First-principles data

At the GGA-PBEsol level, cubic BAs (F-43m) (biaxially strained by +3% in the (001) plane, cell otherwise fixed) shows an orientationally averaged effective hole mass (harmonic average) of 0.216 m_0, a strain energy per atom of 24.10 meV per atom and an avg. in-plane stress (+ = tension) of 9.257 GPa.

Experimentally, Al (Fm-3m) at ambient pressure has a volume of 16.60 Å³/atom (diffraction). According to r²SCAN, face-centered cubic Al (under 15 GPa pressure) has an average volume per atom of 14.1 Å³ per atom.